Simulation summary

Q: What does DFT (PBEsol) give for a substitutional C impurity at the N site (site 2 of 3) in tantalum niobium nitride Ta$_4$NbN$_5$ in P-6m2 (x_C = 5%) (remark: doubtful)?
A: The density of states within about 0.4 eV of the Fermi level is 0.135 states/eV per atom.

Task: estimate the PET-OMat-S (machine-learned potential) result for the (110) surface of ScAg2Al in Fm-3m (4.6 Å film).
Answer: surface energy 1.1 J/m²

Q: What does SCAN give for Pb substituting for Mo in β-MoGe2 in I4/mmm (under +1% of biaxial strain in the (001) plane, 1 in 9) (remark: doubtful: it includes the strain energy of another functional's geometry)?
A: The substitution energy is 5.5 eV.

Q: What does RPBE give for a rock-salt lead(II) sulfide(1 1 0) slab (16.7 Å thick film) (remark: doubtful: it includes the strain energy of another functional's geometry)?
A: The surface energy is 0.1 J/m².

Task: estimate the SevenNet-l3i5 (machine-learned potential) result for a substitutional N impurity at the O site in alpha-quartz silicon dioxide in P3$_2$21 (1-in-18 replacement).
Answer: substitution energy 5.4 eV

Task: estimate the PET-OMat-S (machine-learned potential) result for Al$_4$PAs$_2$Sb in P-42m.
Answer: formation energy -0.4 eV per atom

Task: estimate the PET-OMat-S (machine-learned potential) result for the hafnium zirconium nitride HfZr$_2$N$_3$ in P-3m1.
Answer: volume 12 Å³ per atom

Q: What does DFT-LDA give for the (0 0 1) surface of osbornite (titanium mononitride) (10.4 Å thick film)?
A: The surface energy is 1.7 J/m².

Q: What does r2SCAN meta-GGA give for a neutral vacant As site (site 2 of 2) in In$_7$PAs$_6$ in R3 (supercell size: 28 atoms)?
A: The theoretical widest gap near the Fermi level is 0.572 eV and the theoretical gap between filled and empty levels is 0.000 eV.

Q: What does r2SCAN meta-GGA give for neutral antisite Nb on the Pb sublattice in A15 Nb$_3$Pb in Pm-3n (in the lead-rich limit, using a cell of 32 atoms) (remark: doubtful: it includes the strain energy of another functional's geometry)?
A: The formation energy is -0.7 eV.

Q: What does DFT-LDA give for a neutral vacant O site (site 2 of 3) in sodium tin oxide Na$_4$SnO$_3$ in P1 (supercell size: 32 atoms, reference: pure elements)?
A: The formation energy is 4.7 eV.

Q: What does DFT (PBEsol) give for MgZn$_4$S$_2$O$_3$ in Cm (remark: doubtful)?
A: The hole mass (harmonic mean over directions) is 0.699 m_e.

Q: What does DFT (PBEsol) give for a substitutional Sb impurity at the Se site (site 1 of 3) in La$_3$CuGeSe$_7$ in P6$_3$ (1-in-14 replacement)?
A: The substitution energy is 2.5 eV.

Task: estimate the optB88-vdW result for a substitutional Cu impurity at the Mn site in MgMn intermetallic in Pm-3m (1-in-16 replacement) (remark: doubtful: it includes the strain energy of another functional's geometry).
Answer: substitution energy -0.7 eV

Q: What does DFT (PBEsol) give for the (11-20) surface of ScTe2Sb3Se in R3m (10.4 Å film)?
A: The work function is 4.2 eV.

Task: estimate the DFT (PBEsol) result for a β-nickel diarsenide(1 0 0) slab (11.8 Å thick film).
Answer: work function 4.8 eV

Q: What does r2SCAN meta-GGA give for YInScAlN4 in P2/m?
A: The highest zone-centre vibration of the computed cell is 641.3 cm⁻¹.

Q: What does DFT (PBEsol) give for the cobalt nickel silicide CoNi$_3$Si$_2$ in P2$_1$/m?
A: The volume is 11 Å³ per atom.

Q: What does MACE-MPA-0 (machine-learned potential) give for a SrHfCO(11-20) slab in R3m (3.4 Å thick film)?
A: The surface energy is 0.9 J/m².

Measurements on PtAs2 (Pa-3) find a volume of 17.71 Å³/atom (diffraction).
Task: estimate the r2SCAN meta-GGA result for PtAs$_2$ (platinum diarsenide) in P-3m1.
Answer: volume 19 Å³ per atom

Q: What does DFT (PBE) give for a Hf$_3$C$_2$N(0 0 1) slab in Immm (19.4 Å thick film) (remark: doubtful: it includes the strain energy of another functional's geometry)?
A: The surface energy is 4.1 J/m².

Q: What does r2SCAN+D3(BJ) give for neutral interstitial Li in cesium lithium gallium fluoride Cs$_2$LiGaF$_6$ in P-3m1 (supercell size: 30 atoms, reference: pure elements) (remark: doubtful: it includes the strain energy of another functional's geometry)?
A: The formation energy is 1.5 eV.

Task: estimate the r2SCAN+D3(BJ) result for the (1 1 0) surface of cesium yttrium silver fluoride Cs$_2$YAgF$_6$ in Fm-3m (13.3 Å thick film).
Answer: ionization energy 6.0 eV

Task: estimate the DFT (PBE) result for a LaNiBP(1 0 0) slab in P4/nmm (10.1 Å thick film).
Answer: work function 3.1 eV

Q: What does DFT (PBEsol) give for a substitutional Cu impurity at the Zn site (site 2 of 3) in cadmium zinc sulfide Cd$_2$Zn$_3$S$_5$ in Cm (1-in-9 replacement)?
A: The substitution energy is 1.7 eV.

Q: What does DFT (PBE) give for BaSrTi$_2$O$_6$ (BST50) in Amm2?
A: The formation energy is -3.1 eV per atom.

Q: What does SevenNet-l3i5 (machine-learned potential) give for W substituting for Mo in MoB in C2/c (1 in 14)?
A: The substitution energy is 0.2 eV.

Task: estimate the DFT (PBE) result for a neutral vacant W site (site 1 of 2) in tungsten molybdenum silicide W$_3$MoSi$_8$ in Cmmm (supercell size: 36 atoms).
Answer: mean outward shift of the defect site's first shell of neighbours -0.044 Å and largest shift of a host atom 0.083 Å

Q: What does DFT (PBE) give for In$_4$SbAsP$_2$ in P-42m?
A: The density is 5.031 g/cm³, the mean distance to the nearest neighbour is 2.652 Å, the lattice constant a is 6.181 Å, the lattice constant c is 6.203 Å, the mean distance from P to its 4 nearest neighbours is 2.622 Å and the mean distance from Sb to its 4 nearest neighbours is 2.794 Å.

Task: estimate the HSE06@PBE result for a two-dimensional (2D) nanosheet of Ga$_4$Se$_3$S in Cm (layer number N = 1) (remark: doubtful).
Answer: ionization energy 6.3 eV

Q: What does DFT (PBE) give for the (110) surface of CoCu3 in Fm-3m (4.1 Å film)?
A: The density of states within about 0.2 eV of the Fermi level is 1.047 states/eV per atom, the spin polarisation near the Fermi level is -71.54 % and the largest spin moment on one atom is 1.670 μB.

Q: What does DFT (PBEsol) give for the (1 0 0) surface of titanium niobium oxide TiNbO$_4$ in I-4m2 (3.9 Å thick film)?
A: The density of states within about 0.2 eV of the Fermi level is 0.368 states/eV per atom.